Computed values

Within DFT-PBEsol, lanthanum vanadite (No. 74) is found to have a density of 6.701 g/cm³, a mean distance to the nearest neighbour of 2.059 Å, a lattice constant a of 5.466 Å, a lattice constant b of 7.773 Å, a lattice constant c of 5.549 Å and a mean distance from the La site to its 5 nearest neighbours of 2.474 Å.

Within DFT-PBEsol, HfZrTiN3 (P3m1) (-1.5% biaxial strain in the (0001) plane) is found to have a strain normal to the (0001) plane of 1.309 %.

Within DFT-PBE, ZrTiH4 (No. 12) is found to have a calculated band gap of 0.00 eV.

alpha-tin was studied in DFT-PBEsol, where its density of states within about 0.2 eV of the Fermi level equals 0.064 states/eV per atom, its shear modulus (Hill average) equals 22.01 GPa, its Young's modulus (Hill average) equals 56.32 GPa, its elastic constant C11 equals 63.29 GPa, its elastic constant C12 equals 32.14 GPa and its elastic constant C44 equals 27.76 GPa. As measured, it has a C11 of 69 GPa (inelastic neutron scattering), a C12 of 29.3 GPa (semiconducting form) and a C44 of 36.2 GPa (gray tin). As measured, Sn (I41/amd) has a shear modulus of 20.8 GPa (polycrystal, rolled) and a Young's modulus of 50 GPa (293 K, annealed).

Within DFT-r2SCAN, TiGa (P4/nmm) is found to have a density of states within about 0.2 eV of the Fermi level of 0.890 states/eV per atom and a mean Fermi velocity of 2.667 10⁵ m/s.

Cd3HgSe4 (No. 215) was studied in Stillinger-Weber (force field), where its volume equals 27.8 Å³/atom.

Sr2BiNbO6 (No. 25) was studied in HSE06@PBE, where its calculated band gap equals 2.79 eV.

Within vdW-DF, niobium diphosphide (No. 139) (lattice parameters set to NbAs2 values) is found to have a calculated band gap of 0.00 eV.